r2SCAN gives ordered AlP0.4As0.6 in Imm2 a volume of 22 Å³ per atom.
PBEsol gives AlNbO2Se2 in Cmmm a lattice constant a of 6.154 Å, a lattice constant b of 8.728 Å, a lattice constant c of 3.405 Å, a density of 5.627 g/cm³ and a mean distance to the nearest neighbour of 2.119 Å.
MACE-MPA-0+D3(BJ) (machine-learned potential) gives Sb2SSeTe in R3m a lowest optical phonon at the zone centre (negative if imaginary) of 58.35 cm⁻¹.
HSE06@PBE gives ordered HfSnSe0.5S3.5 in P1 (+0.5% biaxial strain in the (001) plane) (remark: doubtful: the step to a band edge, which was taken from another method's bands, may not hold here) a theoretical smallest direct gap of 0.644 eV.
PBE+U gives Mg4V6WO16 in I-43m a theoretical gap between filled and empty bands at the mesh's k-points, which can be wider than the band gap (0 if under 0.1 eV) of 1.38 eV.
PET-OMAD-S (machine-learned potential) predicts that copper antimony disulfide in R3m has a volume of 21 Å³ per atom. Experimentally, CuSbS2 (Pnma) has a volume of 20.69 Å³/atom (diffraction).
r2SCAN predicts that HfMoS5 in Pmn2_1 (remark: doubtful: it includes the strain energy of another functional's geometry) has a formation energy of -0.7 eV per atom.
PET-OMat-S (machine-learned potential) predicts that a two-dimensional (2D) nanosheet of molybdenum diselenide (-2.4% uniaxial strain in its plane, at right angles to a shortest lattice vector) has an energy relative to the unstrained cell of 5.678 meV/atom and a uniaxial stress, positive in tension of -2.338 N/m.